Simulation summary

V4W5(110) in I4/mmm, no. 139 (13.0 Å thick layer) was studied in vdW-DF, where its work function equals 4.5 eV.

SrSiV2O8(10-10) in P-3, no. 147 (9.2 Å thick layer) was studied in GGA-PBEsol, where its IP equals 8.4 eV.

An Ir_Pt center in L12 CrPt3 (1/24 substitution) was studied in r²SCAN+rVV10 (remark: doubtful), where its average DOS within approximately ±0.4 eV of the Fermi level equals 1.068 states/eV per atom, its spin polarization near EF equals 49.02 %, its total magnetic moment per cell equals 22.77 μB and its largest single-site spin moment (m_max) equals 3.156 μB.

Within r2SCAN meta-GGA, CdWSe4 in Pnc2, no. 30 is found to have an E_form of -0.2 eV per atom.

Within GGA-PBEsol, AgCd2GaS4 in I-42m, no. 121 is found to have a calculated smallest direct gap of 0.891 eV. As measured, AgCd2GaS4 (Pmn21) has a band gap of 2.28 eV (single crystal, 297 K, optical absorption edge).

Within HSE12s, Co2NiCuAl4 in Pmm2, no. 25 is found to have an average DOS within approximately ±0.4 eV of the Fermi level of 0.180 states/eV per atom.

Within HSE06+D3(BJ), a neutral Zr interstitial in Hf2Zr2S3Se5 in P1 (48-atom cell) is found to have a calculated largest spacing between adjacent energy levels near the Fermi level of 0.348 eV and a calculated occupied-unoccupied gap of 0.000 eV.

Within v2-sregTM, a (110)-oriented film of Ta2S3 (around 11 Å in thickness) is found to have an average DOS within approximately ±0.2 eV of the Fermi level of 0.405 states/eV per atom.

Within HSE06 hybrid DFT, HgP2(001) in P4_32_12, no. 96 (9.8 Å thick layer) is found to have a calculated band gap of 1.9 eV.

Within r2SCAN meta-GGA, CaHfNi2(110) in P4/mmm, no. 123 (4.5 Å thick layer) is found to have a surface energy γ of 1.2 J/m^2.

A (0001)-oriented film of Ca2Mg4Zn (thickness t ≈ 15 Å (ordered-cell indices), Li substitution at the outermost Mg sites) was studied in DFT-LDA, where its average DOS within approximately ±0.2 eV of the Fermi level equals 0.640 states/eV per atom.

Within HSE06 hybrid DFT, Hf2Al in P6_3/mmc, no. 194 is found to have a θD from elastic constants of 307.3 K.